crystal  symmetry  theory  result  experimental value
Pb3ZrTi2O12  P2/c  HSE06  computed smallest direct gap 1.90 eV  -
F11Pb3Ta  Fmmm  HSE06  computed smallest direct gap 5.48 eV  -
CaMo3S4  P-1  HSE06  computed smallest direct gap 1.97 eV; computed Eg^SOC 1.92 eV  -
cubic NaO3Ta  -  HSE06  computed smallest direct gap 4.55 eV; computed Eg^SOC 3.63 eV  NaO3Ta (Pnma): band gap 3.91 eV; NaO3Ta (orthorhombic, Pnma): band gap 4.1 eV (direct)
CdInLiO3  Imm2  HSE06  computed smallest direct gap 2.96 eV; computed Eg^SOC 2.25 eV  -
CaN2Zr  C2/c  HSE06  computed smallest direct gap 1.28 eV; computed Eg^SOC 1.26 eV  -
Al2S5Sr2  P4_12_12  HSE06  computed smallest direct gap 4.52 eV; computed Eg^SOC 4.42 eV; ρ 2.75 g/cm3; energy relative to the most stable decomposition products 57 meV per atom  -
ZnMo2O4  Pmma  r²SCAN+U  computed smallest direct gap 0.52 eV  -
N2O3Ti3  C2/m  HSE06  computed smallest direct gap 3.07 eV; ρ 4.16 g/cm3; energy relative to the most stable decomposition products 58 meV per atom  -
cubic Ge2Lu2O7  -  HSE06  computed smallest direct gap 5.39 eV  -
Hf2O6Zr  Pbcn  HSE06  computed smallest direct gap 6.23 eV; ρ 8.15 g/cm3; energy relative to the most stable decomposition products 27 meV per atom  -
Ba2O6PbW  C2/m  HSEsol  computed smallest direct gap 2.88 eV; computed Eg^SOC 2.50 eV; ρ 8.09 g/cm3; energy relative to the most stable decomposition products 69 meV per atom  -
As4BeGa2Sn  I-42m  HSE06  computed smallest direct gap 1.57 eV  -
Lu2Mo3O12  Pbcn  HSE06  computed smallest direct gap 5.55 eV  -
Ge3In2MgO10  Amm2  HSE06  computed smallest direct gap 2.40 eV  -
BaLa2MgSe5  I4/mcm  HSE06  computed smallest direct gap 1.66 eV; ρ 5.50 g/cm3; energy relative to the most stable decomposition products 26 meV per atom  -
Ca2O24PbS6Sn  R3  r²SCANh  computed smallest direct gap 2.86 eV; computed Eg^SOC 2.85 eV; ρ 3.23 g/cm3; energy relative to the most stable decomposition products 26 meV per atom  -
InLi6N3  P-1  r²SCANh  computed smallest direct gap 1.86 eV; ρ 3.07 g/cm3; energy relative to the most stable decomposition products 101 meV per atom  -
O5Ta2  Fm-3m  HSE06  computed smallest direct gap 4.76 eV; computed Eg^SOC 4.70 eV; ρ 6.54 g/cm3; energy relative to the most stable decomposition products 18 meV per atom  O5Ta2 (Amm2): band gap 4.0 eV (powder, diffuse reflectance); O5Ta2 (phase not stated): band gap 3.9 eV; O5Ta2 (α, orthorhombic (low)): density 8.3 g/cm³
IrO4V  Cmcm  HSE06  computed smallest direct gap 2.04 eV; ρ 6.90 g/cm3; energy relative to the most stable decomposition products 17 meV per atom  -
AsCuGa2O6  C2/c  HSE06  computed smallest direct gap 2.65 eV; computed Eg^SOC 2.64 eV; ρ 3.15 g/cm3; energy relative to the most stable decomposition products 24 meV per atom  -
Be7C2N2  Fd-3m  HSE06  computed smallest direct gap 2.31 eV  -
Mg4NiO5  Fdd2  r2SCAN  computed smallest direct gap 2.99 eV  -
Bi2S4Si  Ccce  HSE06  computed smallest direct gap 1.41 eV; computed Eg^SOC 1.12 eV  -